Calculated properties

formula & space group & system & method & mean atomic volume [Å³/atom] & observed \\
\hline
ordered Sc0.5In0.5N & Pmma & - & SCAN+rVV10 & 14.0 & - \\
BaMgHg2Al2 & P-3m1 & - & DFT-PBEsol & 24.3 & - \\
PdZnAgCu & P4mm & - & MS-PBEl & 14.2 & - \\
Ti2GaC & R3m & - & hybrid DFT (HSE06) & 13.5 & - \\
Zr2Ge & I4/mcm & - & hybrid DFT (HSE06) & 19.9 & - \\
NaCaAt3 & P63/mmc & at 1 GPa & LAK & 46.2 & - \\
tungsten trioxide & P-421m & +0.75% biaxial strain in the (001) plane & WC & 14.1 & unstrained WO3 (P21/c): volume = 13.22 Å³/atom (diffraction) \\
ScInSb2Te6 & R3m & - & rVV10 & 33.0 & - \\
Au2CuSbSe4 & I-42m & at 1.5 GPa & r2SCAN+SOC & 24.8 & - \\
Zr2TiMoN4 & I4/mmm & - & SevenNet-0 (machine-learned potential) & 11.2 & - \\
TaAu5 & C2/m & at 6 GPa & PET-OMAD-S (machine-learned potential) & 16.5 & - \\
LaRu2In2B & P4/mmm & - & BEEF-vdW & 19.2 & - \\